* trigonal Mn<sub>2</sub>PbF<sub>6</sub> (P-31m): DFT (PBEsol) G<sub>VRH</sub> 20.34 GPa, modulus of elasticity (Hill average) 55.46 GPa, C<sub>11</sub> 102.3 GPa, C<sub>12</sub> 64.07 GPa, C<sub>13</sub> 57.13 GPa, C<sub>33</sub> 68.35 GPa
* InAs (P63/mmc): DFT (LDA) density of electronic states g(E) within roughly 0.2 eV on either side of the Fermi level 0.374 states/eV per atom, Fermi velocity averaged over the Fermi surface 7.949 10⁵ m/s
* orthorhombic CoPt<sub>2</sub>W (Cmcm), under an applied pressure of 6 GPa: DFT (LDA) density of electronic states g(E) within roughly 0.2 eV on either side of the Fermi level 0.961 states/eV per atom, spin polarisation in the vicinity of the Fermi level -14.21 %, largest local magnetic moment (spin contribution) 0.201 Bohr magnetons
* tetragonal UAsTe (P4/nmm): r2SCAN-L net magnetic moment μ 0.8 Bohr magnetons per atom; vs measured: UAsTe (I4/mmm): saturation moment per atom = 0.43 μB (magnetization)
* Fe3Au2 (P4/mmm): rev-vdW-DF2 density of electronic states g(E) within roughly 0.2 eV on either side of the Fermi level 1.036 states/eV per atom, spin polarisation in the vicinity of the Fermi level -58.12 %, largest local magnetic moment (spin contribution) 2.802 Bohr magnetons
* tetragonal ordered Cu<sub>4</sub>Sn<sub>0.5</sub>Ge<sub>0.5</sub> (P422), -0.5% axial strain in the [110] direction: PBEsol+SOC volume per atom 14 Å³/atom
* orthorhombic Li<sub>3</sub>BrI<sub>2</sub> (Imm2): DFT (PBEsol) (remark: without LO-TO splitting) highest Γ-point phonon frequency 339 cm-1
* hexagonal In<sub>3</sub>Pd<sub>2</sub> (P6<sub>3</sub>/mmc): PET-OMat-S (machine-learned potential) ΔH<sub>f</sub> -0.4 eV atom⁻¹; vs measured: In3Pd2 (P-3m1): formation enthalpy = -285 kJ/mol (at 300 K, by direct drop calorimetry)
* tetragonal CoPbBaGe<sub>2</sub> (I4mm): DFT (PBEsol) lowest zone-center optical phonon frequency (negative if imaginary) 70.81 cm-1
* K3TeO3F3 (R3), -3% biaxial strain in the (0001) plane: SevenNet-l3i5+D3(BJ) (machine-learned potential) E<sub>strain</sub> 6.402 meV/atom, average in-plane stress (tensile positive) -1.970 GPa
* MgZnSe2 (I-42d): DFT (PBEsol) volume per atom 24 Å³/atom
* hexagonal RuVTi<sub>2</sub>N<sub>4</sub> (P-6m2), in the Ti<sub>2</sub>ZrRuN<sub>4</sub> lattice: DFT (LDA) computed band gap 0.0 eV
* AlNb<sub>2</sub>C MAX phase: optPBE-vdW volume per atom 15 Å³/atom
* hexagonal Ir<sub>3</sub>Cr (P6<sub>3</sub>/mmc), +0.75% axial strain in the [0001] direction: DFT (PBEsol) E<sub>strain</sub> 1.382 meV/atom, uniaxial stress (tension positive) 4.304 GPa
* La4As2SbBi (P2/m): AM05 (remark: doubtful: it includes the strain energy of another functional's geometry) ΔH<sub>f</sub> -1.3 eV atom⁻¹
* tetragonal PbBa<sub>4</sub>O<sub>5</sub> (I4): DFT (r2SCAN) ΔH<sub>f</sub> -2.5 eV atom⁻¹
* trigonal Pd<sub>2</sub>PtFe (P3m1), moments aligned ↑↑↓↓: DFT (r2SCAN) net magnetic moment μ 0.0 Bohr magnetons per atom
* tetragonal AlAg<sub>2</sub>BaS<sub>4</sub> (I-42m): DFT (r2SCAN) ΔH<sub>f</sub> -1.1 eV atom⁻¹
* In3Al3P4As2 (P3m1), +3% biaxial strain in the (0001) plane: DFT (r2SCAN) volume per atom 25 Å³/atom
* trigonal Fe<sub>2</sub>SrSe<sub>6</sub> (P-31m), under an applied pressure of 0.5 GPa: hybrid DFT (HSE06) (remark: doubtful: the cell's symmetry or starting geometry may have kept it from a lower structure) density of electronic states g(E) within roughly 0.2 eV on either side of the Fermi level 0.196 states/eV per atom, spin polarisation in the vicinity of the Fermi level -35.75 %, largest local magnetic moment (spin contribution) 2.630 Bohr magnetons
* β-MoB (Cmcm): DFT (PBEsol) (remark: doubtful: the k-mesh, or the interpolation on it, may be too coarse) density of electronic states g(E) within roughly 0.2 eV on either side of the Fermi level 0.456 states/eV per atom, Fermi velocity averaged over the Fermi surface 5.698 10⁵ m/s
* tetragonal Ag<sub>2</sub>Co (I4/mmm): MACE-MPA-0 (machine-learned potential) lowest zone-center optical phonon frequency (negative if imaginary) 83.43 cm-1
* rhombohedral Bi<sub>3</sub>S<sub>4</sub> (R-3m), +0.8% isotropic strain within the (0001) plane: rVV10 density of electronic states g(E) within roughly 0.2 eV on either side of the Fermi level 0.357 states/eV per atom, E<sub>strain</sub> 0.736 meV/atom, average in-plane stress (tensile positive) 0.669 GPa
* tetragonal Nb<sub>2</sub>WTaSi<sub>4</sub>Sb<sub>4</sub> (I4mm): hybrid DFT (HSE06) computed band gap 0.0 eV
* rhombohedral V<sub>2</sub>Zr<sub>2</sub>C<sub>3</sub>N (R-3m): DFT (r2SCAN) C<sub>33</sub> 453.5 GPa, C<sub>44</sub> 189.8 GPa, Poisson's ratio (Voigt–Reuss–Hill average) 0.239, longitudinal sound speed in the polycrystalline material 8.688 km/s, S-wave velocity of the polycrystalline material 5.084 km/s, elastic Debye temperature θ<sub>D</sub> 760.8 K
* MnIn12 (Im-3), at 1 GPa: DFT (r2SCAN) density of electronic states g(E) within roughly 0.4 eV on either side of the Fermi level 0.461 states/eV per atom, spin polarisation in the vicinity of the Fermi level -15.87 %, largest local magnetic moment (spin contribution) 4.030 Bohr magnetons
* cubic ZrSn<sub>3</sub>O (Pm-3m): DFT (PBEsol) volume per atom 20 Å³/atom
* hexagonal CrCuO<sub>2</sub> (P6<sub>3</sub>/mmc), 90° spiral magnetic order: hybrid DFT (HSE06) computed band gap 3.2 eV; vs measured: CrCuO2 (R-3m): band gap = 3.2 eV
* rock-salt ScN, +0.75% isotropic strain within the (110) plane: hybrid DFT (HSE06) computed band gap 0.9 eV; vs measured: unstrained ScN (Fm-3m): band gap = 0.9 eV
* triclinic Cd<sub>2</sub>Si<sub>2</sub>PAs<sub>3</sub> (P1), P1 ordering, 58% unlike pairs: DFT (PBEsol) ΔH<sub>f</sub> 0.0 eV atom⁻¹
* rhombohedral ZnLaPTe (R-3m): rev-vdW-DF2 volume per atom 28 Å³/atom
* rhombohedral YNaK<sub>2</sub>Cl<sub>6</sub> (R-3), +1.5% isotropic strain within the (0001) plane: DFT (r2SCAN) computed smallest direct gap 5.802 eV